Within r²SCAN, T2-MgAl$_2$C$_2$ in No. 164 is found to have a shear modulus of 101 GPa and a Young's modulus of elasticity of 245 GPa.
orthorhombic lanthanum tantalate was studied in r2SCAN+rVV10, where its shear modulus equals 73.2 GPa and its Young's modulus of elasticity equals 188 GPa.
Within r²SCAN, EuIr3P in P4/nmm is found to have a shear modulus of 81 GPa and a Young's modulus of elasticity of 214 GPa.
Within r2SCAN+rVV10, Cs5Nb2S4Cl9 in Immm is found to have a shear modulus of 9 GPa and a Young's modulus of elasticity of 23 GPa.
potassium nickel(IV) periodate in No. 149 was studied in r2SCAN+rVV10, where its shear modulus equals 35 GPa and its Young's modulus of elasticity equals 90 GPa.
Ta$_4$Co$_3$Sn$_4$ in No. 215 (no spin) was studied in r²SCAN, where its shear modulus equals 80 GPa and its Young's modulus of elasticity equals 205 GPa.
TlScSb$_2$O$_8$ in No. 44 was studied in r2SCAN+rVV10, where its shear modulus equals 66 GPa and its Young's modulus of elasticity equals 177 GPa.
Within r²SCAN, HfVB4 in P6/mmm is found to have a shear modulus of 247.4 GPa and a Young's modulus of elasticity of 569 GPa.
Ba2Sc2O5 in Pbam was studied in r²SCAN, where its shear modulus equals 54 GPa and its Young's modulus of elasticity equals 138 GPa.
HfGa$_3$ in No. 221 (no spin) was studied in PBE, where its shear modulus equals 28 GPa and its Young's modulus of elasticity equals 78 GPa.
InPt$_{2}$Dy in #194 was studied in PBE, where its shear modulus equals 36.9 GPa and its Young's modulus of elasticity equals 101 GPa.
ScZnGa in No. 186 was studied in r²SCAN, where its shear modulus equals 73.7 GPa and its Young's modulus of elasticity equals 174 GPa.
alpha-Ga2O3 in R-3c was studied in PBE, where its shear modulus equals 86.7 GPa and its Young's modulus of elasticity equals 227 GPa. In the lab, Ga2O3 (R-3c) shows a Young's modulus of 283.4 GPa (film, (0001) face, nanoindentation). In the lab, Ga2O3 (β, C2/m) shows a shear modulus of 88 GPa (Voigt average from measured single-crystal stiffnesses).
Within r2SCAN+rVV10, KNaNbOF5 in P4/nmm is found to have a shear modulus of 13 GPa and a Young's modulus of elasticity of 36 GPa.
β-nickel diarsenide was studied in r²SCAN, where its shear modulus equals 68 GPa and its Young's modulus of elasticity equals 172 GPa.
ScB$_3$C in No. 65 was studied in r²SCAN, where its shear modulus equals 122 GPa and its Young's modulus of elasticity equals 294 GPa.